Crystal & Space group & System & Method & Remark & Result & measured \\
\hline
AlTi4N3 & P63/mmc & - & PBE+D3 & - & bulk modulus 214 GPa & bulk modulus = 185 GPa (sound velocities) \\
monoclinic CrCl3 & - & - & PBE0 & - & calculated least direct gap 4.85 eV & optical gap = 3.1 eV (monoclinic layered, optical transmission) \\
K2CuNbS4 & Fddd & - & B3LYP & - & lattice constant a 5.666 Å; lattice constant b 13.685 Å; lattice constant c 23.774 Å & a = 5.585, b = 13.132, c = 23.126 Å (diffraction, on the paper's own axes) \\
SiB6 & Pm-3m & - & LAK & - & volume 10 Å³ per atom & volume = 10.06 Å³/atom (diffraction) \\
chalcopyrite CdGeAs2 & - & - & AM05 & - & bulk modulus 58 GPa & bulk modulus = 69.7 GPa \\
wulfenite (MoPbO4) & - & - & DFT (PBE) & - & formation energy -1.8 eV per atom & formation enthalpy = -1053 kJ/mol (298 K, Kubaschewski's thermochemical tables) \\
skutterudite IrSb3 & - & - & LAK & - & longitudinal speed of sound 4.51 km/s; transverse speed of sound 2.69 km/s; Debye temperature 296 K & longitudinal speed of sound = 4675 m/s (skutterudite, 298 K, ultrasonic), transverse speed of sound = 2717 m/s (skutterudite, 298 K, ultrasonic), Debye temperature = 303 K (skutterudite) \\
V2CAs & P63/mmc & - & LAK & - & spin moment of V 0.00 μB & - \\
rhombohedral CsGeBr3 & R3m & - & PBE+D3 & - & lattice constant a 7.850 Å; lattice constant c 9.816 Å & a = 7.899, c = 9.998 Å (powder X-ray diffraction) \\
Ga5Gd3O12 & Ia-3d & - & HSEsol & - & spin moment of Gd 6.89 μB & - \\
In3Ru & P42/mnm & - & DFT-LDA & - & formation energy -0.2 eV per atom & - \\
zircon-type VGdO4 & - & - & r2SCAN+D3 & - & formation energy -3.3 eV per atom & - \\
Ti4CdCu3O12 & Im-3 & - & r2SCAN+rVV10 & - & volume 10 Å³ per atom & volume = 10.09 Å³/atom (diffraction) \\
YbAs & Fm-3m & - & DFT-LDA & - & volume 22 Å³ per atom & volume = 23.12 Å³/atom (diffraction) \\
CrCl2 & Pnnm & - & AM05 & - & spin moment of Cr 3.26 μB & ordered moment = 3.86 μB (distorted rutile, for Cr) \\
olivine-type MgLiPO4 & - & - & r2SCAN+D3 & of the electrons alone, at long wavelengths & refractive index 1.61; birefringence 0.0188 & - \\
stannite-type SnCoCu2S4 & - & on the r2SCAN structure & PBE0 & - & calculated least direct gap 2.24 eV & - \\
hexagonal La2O3 & P-3m1 & - & rev-vdW-DF2 & - & volume 16 Å³ per atom & La2O3 (Ia-3): volume = 18.62 Å³/atom (diffraction) \\
Rh3Ce & Pm-3m & - & LAK & - & formation energy -0.6 eV per atom & - \\
matlockite-type BaClF & P4/nmm & - & rev-vdW-DF2 & - & lattice constant a 4.377 Å; lattice constant c 7.231 Å & a = 4.416, c = 7.248 Å (diffraction) \\
Mo & Im-3m & - & DFT (PBE) & - & longitudinal speed of sound 6.45 km/s; transverse speed of sound 3.43 km/s; Debye temperature 454 K & longitudinal speed of sound = 6.29 km/s (293 K), transverse speed of sound = 3350 m/s (bcc), Debye temperature = 380 K (bcc, mean value) \\
ZrSe3 & P21/m & - & DFT (PBEsol) & - & lattice constant a 5.350 Å; lattice constant b 3.721 Å; lattice constant c 9.501 Å; cell angle β 97.33 degrees & a = 5.411, b = 3.749, c = 9.44 Å (on the paper's own axes) \\
EuB6 & Pm-3m & - & rVV10 & - & elastic constant C33 438 GPa; elastic constant C44 66.5 GPa; elastic constant C66 66.5 GPa & C44 = 60 GPa (single crystal, 200 K, ultrasonic) \\
pyrite-type ZnS2 & - & on the r2SCAN structure & G0W0@r2SCAN & - & calculated band gap 2.7 eV & band gap = 2.7 eV \\
B1 CsF & - & - & r2SCAN meta-GGA & - & cohesive energy 3.64 eV per atom & cohesive energy = 711 kJ/mol (heats of formation) \\
C14 Al2Zr & P63/mmc & - & DFT (PBE) & - & formation energy -0.5 eV per atom & formation enthalpy = -162 kJ/mol (Knudsen effusion) \\
A15 Cr3Si & - & - & BLYP & - & elastic constant C33 418 GPa; elastic constant C44 119 GPa; elastic constant C66 119 GPa & C44 = 129 GPa \\
layered LiCoO2 & R-3m & - & r2SCANh & - & calculated band gap 3.4 eV & - \\
marshite (CuI) & - & - & r2SCAN+D3 & - & bulk modulus 47 GPa & bulk modulus = 35.5 GPa \\
rocksalt NaI & - & - & HSEsol & - & volume 33 Å³ per atom & volume = 33.90 Å³/atom (diffraction) \\
fluorite UO2 & - & - & DFT-LDA & - & volume 13 Å³ per atom & volume = 13.63 Å³/atom (diffraction) \\
Cd4P2I3 & Pbca & - & OFR2 & - & formation energy -0.4 eV per atom & - \\